PET-OMAD-S (machine-learned potential) predicts that Cs₂Cd₂PBi [P4mm] has a bulk modulus K of 19 GPa. In experiments on CrSi2 (P6222), the bulk modulus is 172 GPa (single crystal). PBEsol predicts that CrSi2 [Fddd] has a bulk modulus K of 211 GPa. PBEsol predicts that CrPd8 [I4/mmm] (spins ferromagnetic) has a bulk modulus K of 198 GPa. In the lab, CaSnO3 (Pnma) shows a bulk modulus of 166 GPa (powder, ultrasonic interferometry). rigid-ion Morse (force field) predicts that ilmenite-type CaSnO₃ has a bulk modulus K of 137 GPa. LDA gives NaBa₂O₆Br [Fm-3m] a bulk modulus K of 104 GPa. PET-OMat-S (machine-learned potential) predicts that Nb₂CSb MAX phase has a bulk modulus K of 169 GPa. SevenNet-l3i5 (machine-learned potential) gives Yb₂NiPdSb₂ [P-4m2] a bulk modulus K of 68 GPa. PET-OMat-S (machine-learned potential) gives Ni₃As₂Te₂ [C2/m] a bulk modulus K of 93 GPa. PET-OMat-S (machine-learned potential) gives Zr4AlIn [Cm] a bulk modulus K of 98 GPa. Experiment gives KTaO3 (Pm-3m) a bulk modulus of 230 GPa. SevenNet-0+D3(BJ) (machine-learned potential) predicts that cubic perovskite KTaO₃ (P4mm before relaxation) has a bulk modulus K of 191 GPa. PET-OMat-S (machine-learned potential) predicts that Co₄CdIn₃ [P4/mmm] has a bulk modulus K of 119 GPa. PBEsol predicts that MnAlSn [P4/nmm] has a bulk modulus K of 93 GPa. PET-MAD-S 1.6 (machine-learned potential) predicts that BaKBiTe3 [P21/m] has a bulk modulus K of 25 GPa. SevenNet-0 (machine-learned potential) predicts that ZrPt2Ga [P42/mmc] has a bulk modulus K of 181 GPa. r2SCAN gives Co₄PtPdNi₂ [Cmmm] (under 10 GPa) a bulk modulus K of 257 GPa. r2SCAN predicts that MnIrCoGe [F-43m] has a bulk modulus K of 215 GPa. PET-OMAD-S (machine-learned potential) gives Au₄Ag₂Bi₃ [C2/m] a bulk modulus K of 89 GPa. PBEsol gives TaV₃O₈ [R-3] a bulk modulus K of 271 GPa. r2SCAN predicts that ZrGe₃ [Cmcm] has a bulk modulus K of 107 GPa. PET-OMat-S+D3(BJ) (machine-learned potential) gives ordered HgS₀.₂₅Se₀.₇₅ [Pmm2] a bulk modulus K of 49 GPa. MACE-MPA-0 (machine-learned potential) gives Sc₂Pd₉Ga [P4/mmm] a bulk modulus K of 136 GPa. HSE12s gives Ti₄Si₂CN [P-3m1] a bulk modulus K of 200 GPa. PBEsol gives La₂CoNiC [P4/mmm] a bulk modulus K of 101 GPa. PET-MAD-S 1.6 (machine-learned potential) gives BaSrCd₂Zn₂N₄ [Amm2] a bulk modulus K of 74 GPa.